[hybrid DFT (HSE06)] tetragonal Al5P2AsN2 in I-4m2, no. 119, at 1.5 GPa: volume = 16 Å3/atom
[DFT-PBEsol] orthorhombic Ca4MgTe5 in Immm, no. 71, +2% equibiaxial strain in (001), other strain components zero: strain energy = 7.159 meV/atom, half-trace of the in-plane stress tensor (compression negative) = 1.821 GPa
[MS2] rhombohedral Y2NO in R-3m, no. 166: ΔEf = -2.5 eV/atom
[HSE06+D3] hexagonal Te2Se in P6_3mc, no. 186, uniaxial strain ε = +2% along [1-100] (remark: without LO-TO splitting): maximum zone-center phonon frequency (no LO-TO splitting) = 207 cm⁻¹
[r2SCAN+D3(BJ)-ATM] tetragonal ordered MgHf0.5Zr1.5In3 in I4mm, no. 107: density of states within about 0.4 eV of the Fermi energy = 0.485 states/eV per atom
[DFT-PBEsol] tetragonal ordered Ba0.5Ca1.5Zn in P4mm, no. 99: density ρ = 3.417 g/cc, mean nearest-neighbour (NN) spacing = 3.179 Å, lattice constant a = 3.752 Å, cell length c = 13.40 Å, ⟨d⟩ from the Ba site to its 13 NNs = 3.795 Å
[PBEsol+D3(BJ)] hexagonal LiCdAs in P6_3mc, no. 186: volume = 19 Å3/atom
[DFT (LDA)] chalcopyrite CuGaS2 (remark: without LO-TO splitting): maximum zone-center phonon frequency (no LO-TO splitting) = 369 cm⁻¹ [observed: highest zone-centre phonon = 372 cm⁻¹ (chalcopyrite, Raman spectroscopy)]
[DFT (r2SCAN)] Ag2ZnPbS4 in I-42m, at 3 GPa: lattice constant a = 5.487 Å, cell length c = 12.01 Å, density ρ = 5.663 g/cc, mean nearest-neighbour (NN) spacing = 2.384 Å, ⟨d⟩ from the S site to its 4 NNs = 2.456 Å
[DFT-PBEsol] monoclinic NaGaAs in C2/m, no. 12, biaxially strained by -1% in the (001) plane (remark: without LO-TO splitting): maximum zone-center phonon frequency (no LO-TO splitting) = 262 cm⁻¹
[GFN1-xTB (tight binding)] trigonal ordered Ga0.75Al0.25N in P3m1, no. 156, biaxially strained by +1.2% in the (0001) plane: volume = 13 Å3/atom
[DFT-PBEsol] tetragonal LaCu2Zn2 in I4/mmm, no. 139, biaxially strained by +3% in the (110) plane (remark: without LO-TO splitting): maximum zone-center phonon frequency (no LO-TO splitting) = 187 cm⁻¹